Crystal	Space group	Case	Functional	Result	measured
double perovskite Ba₂O₆SbY	Fm-3m	+2.25% shear strain between [110] and [001]	AM05	theoretical direct gap Eg,dir 3.982 eV	-
AgGaGeSe₄	I-4	-	hybrid DFT (HSE06)	theoretical direct gap Eg,dir 2.275 eV	Ag0.5Ga0.5Ge0.5Se2 (alloy, I-42d): band gap = 1.85 eV (optical absorption)
C₁₆H₆F₄N₂O₂	P2₁/c	at 2 GPa	HSE06+D3(BJ)	theoretical direct gap Eg,dir 1.700 eV	-
CdPb₃SeTe₃	Cm	+2% biaxial strain in the (001) plane	hybrid DFT (HSE06)	theoretical direct gap Eg,dir 1.288 eV	-
HfO₆SnZr	P3m1	-	hybrid DFT (HSE06)	theoretical direct gap Eg,dir 4.638 eV	-
Mg2V2O7	P-1	+0.5% uniaxial strain along [010]	hybrid DFT (HSE06)	theoretical direct gap Eg,dir 4.604 eV; harmonic average of the effective mass of holes over crystal directions 3.087 m_0; E_strained − E_unstrained 0.129 meV per atom; uniaxial stress (tension positive) 0.725 GPa	-
MgTe	R3m	-	DFT (r2SCAN)	theoretical direct gap Eg,dir 3.141 eV	MgTe (F-43m): band gap = 3.6 eV
Co₄MgS₈Zn	F-43m	-	TASK	theoretical direct gap Eg,dir 1.266 eV	-
LaO₃Y	R-3	-	WC	theoretical direct gap Eg,dir 4.353 eV	-
AgH₆IrLi₂	P-3m1	+0.5% biaxial strain in the (0001) plane	TASK	theoretical direct gap Eg,dir 3.781 eV	-
Ti3Pd3Ge2Si	Imm2	-	hybrid DFT (HSE06)	theoretical direct gap Eg,dir 1.219 eV	-
Hg2Zn5S5Se2	R3m	-0.8% biaxial strain in the (0001) plane	hybrid DFT (HSE06)	theoretical direct gap Eg,dir 1.709 eV; E_strained − E_unstrained 1.239 meV per atom; average in-plane stress (σxx + σyy)/2 (tensile > 0) -0.989 GPa	-
O₅Sc₂Sr₂	P4/mmm	-2.25% biaxial strain in the (100) plane, other dimensions held	hybrid DFT (HSE06)	theoretical direct gap Eg,dir 3.572 eV; E_strained − E_unstrained 11.56 meV per atom; average in-plane stress (σxx + σyy)/2 (tensile > 0) -6.026 GPa	-
C6H6AlIO2	P-1	at 0.5 GPa	r²SCANh	theoretical direct gap Eg,dir 4.033 eV	-
CdGeSe₄Zn	I-4	-4.5% biaxial strain in the (001) plane	hybrid DFT (HSE06)	theoretical direct gap Eg,dir 1.867 eV; E_strained − E_unstrained 28.36 meV per atom; average in-plane stress (σxx + σyy)/2 (tensile > 0) -4.106 GPa	-
C₁₀H₁₀Cl₄N₂Pt	C2/m	at 2 GPa	TASK	theoretical direct gap Eg,dir 1.214 eV	-